Calculated properties

When NaClO3 in P213 is calculated with revPBE+D3 (remark: of the electrons alone, at long wavelengths), the real part of the refractive index is 1.53 and the refractive index anisotropy (Δn) is 0.000. Experimentally, it has a refractive index of 1.513 (at 656.3 nm, 298 K).

We ran r²SCAN0 on beta-AlK3F6 and found that its computed band gap is 10.25 eV.

When baghdadite (ZrCa3Si2O9) is calculated with hybrid DFT (HSE06) (remark: of the electrons alone, at long wavelengths), the real part of the refractive index is 1.72 and the refractive index anisotropy (Δn) is 0.0269. In the lab, it shows a refractive index of 1.658 (baghdadite, at 589 nm, middle principal value).

When rhombohedral B4C is calculated with r²SCAN, at 300 K with vibrations, the average volume per atom is 7.5 Å^3/atom.

When half-Heusler CoTiSb is calculated with HSEsol, the formation energy per atom is -0.62 eV/atom.

When SnGeS3 in P21/c (geometry: r2SCAN-rVV10) is calculated with HSE06 with spin-orbit coupling, the computed min. direct gap is 2.33 eV. When SnGeS3 (P21/c) is measured, the band gap is 2.23 eV.

We ran HSEsol on ErSi in Cmcm and found that its lattice constant a is 4.188 Å, its unit-cell edge length b is 10.334 Å and its lattice parameter c is 3.750 Å. In experiments on it, a = 4.195, b = 10.353, c = 3.779 Å (diffraction, on the paper's own axes).

We ran r²SCAN+D3 on K in Im-3m and found that its stiffness matrix element C33 is 4.2 GPa, its stiffness matrix element C44 is 2.7 GPa and its stiffness matrix element C66 is 2.7 GPa. In the lab, it shows a C44 of 1.88 GPa (bcc, single crystal, 295 K, adiabatic).